Computed values

Compound & Symmetry & Case & Method & Remark & Result & experimental value \\
\hline
LiOsO3 & R-3c & +3% biaxial strain in the (0001) plane, other dimensions held & DFT-r2SCAN & - & DOS within ~0.2 eV of E_F 0.573 states/eV per atom; elastic strain energy 23.67 meV/atom; mean biaxial stress (tension positive) 11.86 GPa & - \\
Ni2Cu5 & C2/m & (001) biaxial strain, ε_∥ = -3%, ε_⊥ = 0 & PW91 & - & DOS within ~0.2 eV of E_F 0.552 states/eV per atom; elastic strain energy 25.26 meV/atom; mean biaxial stress (tension positive) -13.26 GPa & - \\
HfTa2NbC4 & Cmmm & [100] axis strained uniaxially by -1.5% & DFT (LDA) & - & DOS within ~0.2 eV of E_F 0.321 states/eV per atom & - \\
In2NSb & R3m & -1.5% uniaxial strain along [11-20] & DFT-PBE & - & DOS within ~0.2 eV of E_F 0.316 states/eV per atom & - \\
Mo3TlN & Pm-3m & - & DFT-PBEsol & - & DOS within ~0.2 eV of E_F 0.619 states/eV per atom & - \\
TaNb3C2N2 & Pmm2 & ε_biax = -2.25% in the (100) plane & DFT-PBE & doubtful: the k-mesh, or the interpolation on it, may be too coarse & DOS within ~0.2 eV of E_F 0.440 states/eV per atom & - \\
Ni2AlAs & Pmc21 & -2% biaxial strain in the (010) plane & DFT-PBE & - & DOS within ~0.2 eV of E_F 0.383 states/eV per atom; elastic strain energy 6.199 meV/atom; mean biaxial stress (tension positive) -3.723 GPa & - \\
Au2AgSn & P-6m2 & ε_biax = -0.8% in the (0001) plane & DFT-r2SCAN & - & DOS within ~0.2 eV of E_F 0.463 states/eV per atom; average band velocity magnitude at E_F 8.455 10⁵ m/s; elastic strain energy 1.029 meV/atom; mean biaxial stress (tension positive) -0.504 GPa & - \\
RuPd2Ni3Si3 & Amm2 & - & DFT-PBE & - & DOS within ~0.2 eV of E_F 0.466 states/eV per atom & - \\
TaVRe & Imma & [001] axis strained uniaxially by +2% & DFT-r2SCAN & - & DOS within ~0.2 eV of E_F 0.804 states/eV per atom & - \\
WV3Si2Ge2 & Pm & - & DFT-r2SCAN & - & DOS within ~0.2 eV of E_F 0.584 states/eV per atom & - \\
PtNiGeSi & P21/m & ε_biax = -1.5% in the (100) plane & DFT-PBEsol & - & DOS within ~0.2 eV of E_F 0.330 states/eV per atom & - \\
Sc3RuIr2P3 & Amm2 & ε_biax = +2% in the (010) plane & DFT-PBEsol & - & DOS within ~0.2 eV of E_F 0.509 states/eV per atom; elastic strain energy 12.99 meV/atom; mean biaxial stress (tension positive) 6.994 GPa & - \\
body-centered cubic sodium & - & - & optB88-vdW & - & DOS within ~0.2 eV of E_F 0.428 states/eV per atom; average band velocity magnitude at E_F 11.35 10⁵ m/s; VRH shear modulus G 4.29 GPa; Young's modulus (Voigt–Reuss–Hill average) 11.22 GPa; elastic constant C11 12.45 GPa; elastic constant C12 8.42 GPa & shear modulus 1.7 GPa (295 K, acoustic), Young's modulus 6.8 GPa (bcc, 298 K), C11 7 GPa (bcc, single crystal, 298 K), C12 6.1 GPa (single crystal, 300 K) \\
Li2AgPb & F-43m & - & SCAN & - & DOS within ~0.2 eV of E_F 0.257 states/eV per atom; average band velocity magnitude at E_F 10.51 10⁵ m/s & - \\
Ta2AsP & P-6m2 & [11-20] axis strained uniaxially by +3% & DFT-PBEsol & - & DOS within ~0.2 eV of E_F 0.157 states/eV per atom; elastic strain energy 9.077 meV/atom; σ_uniaxial (tensile > 0) 5.862 GPa & - \\
fcc palladium & - & at 5 gigapascals & DFT-r2SCAN & - & DOS within ~0.2 eV of E_F 1.973 states/eV per atom; average band velocity magnitude at E_F 3.056 10⁵ m/s & - \\
PbZnSe2 & R-3m & lattice fixed to that of PbZnS2 & PBE+SOC & - & DOS within ~0.2 eV of E_F 0.052 states/eV per atom & - \\
hafnium carbide & P63/mmc & - & DFT (LDA) & - & DOS within ~0.2 eV of E_F 0.233 states/eV per atom & - \\
Ir2Ni2SiGe3 & Pm & at 12 gigapascals & DFT-PBE & doubtful: the k-mesh, or the interpolation on it, may be too coarse & DOS within ~0.2 eV of E_F 0.375 states/eV per atom & - \\
stumpflite (PtSb) & - & - & DFT-PBE & - & DOS within ~0.2 eV of E_F 0.493 states/eV per atom; average band velocity magnitude at E_F 7.540 10⁵ m/s & - \\
Hf2ZrCN2 & Imm2 & (001) biaxial strain, ε_∥ = +2%, ε_⊥ = 0 & DFT (LDA) & - & DOS within ~0.2 eV of E_F 0.270 states/eV per atom; elastic strain energy 18.93 meV/atom; mean biaxial stress (tension positive) 12.65 GPa & - \\
PtCoSi2 & Pmc21 & -2.4% uniaxial strain along [100] & DFT (LDA) & - & DOS within ~0.2 eV of E_F 0.261 states/eV per atom; elastic strain energy 3.087 meV/atom; σ_uniaxial (tensile > 0) -2.920 GPa & - \\
TiTa2NbC4 & C2/m & [100] axis strained uniaxially by +2% & AM05 & - & DOS within ~0.2 eV of E_F 0.327 states/eV per atom & - \\
WMo2 & C2/m & +1% biaxial strain in the (001) plane & DFT-PBE & - & DOS within ~0.2 eV of E_F 0.549 states/eV per atom & - \\
NbMoS4 & - & sheet, uniaxial strain ε_yy = +1%, y in-plane and ⊥ shortest lattice vector & DFT-PBEsol & - & DOS within ~0.2 eV of E_F 0.478 states/eV per atom; elastic strain energy 0.922 meV/atom; uniaxial stress (tension positive) 1.122 N/m & - \\
CrTaS4 & P-6m2 & at 2 GPa & rev-vdW-DF2 & - & DOS within ~0.2 eV of E_F 0.437 states/eV per atom & - \\
NiSi2 & Fm-3m & -1.5% biaxial strain in the (001) plane & WC & - & DOS within ~0.2 eV of E_F 0.299 states/eV per atom; average band velocity magnitude at E_F 6.714 10⁵ m/s & - \\
PtNi3Si4 & Cmmm & - & DFT-PBE & - & DOS within ~0.2 eV of E_F 0.330 states/eV per atom & - \\
PdCo2 & Immm & - & WC & - & DOS within ~0.2 eV of E_F 1.101 states/eV per atom; average band velocity magnitude at E_F 2.898 10⁵ m/s; near-E_F spin polarization -75.50 %; highest spin magnetic moment among all atomic sites 1.784 Bohr magnetons & - \\
PdAu & R-3m & ε_biax = +2.25% in the (0001) plane & DFT-r2SCAN & - & DOS within ~0.2 eV of E_F 0.585 states/eV per atom; average band velocity magnitude at E_F 5.215 10⁵ m/s & - \\
Li6CSe & P-6m2 & at 12 GPa & PBE+D3(BJ) & - & DOS within ~0.2 eV of E_F 0.100 states/eV per atom & - \\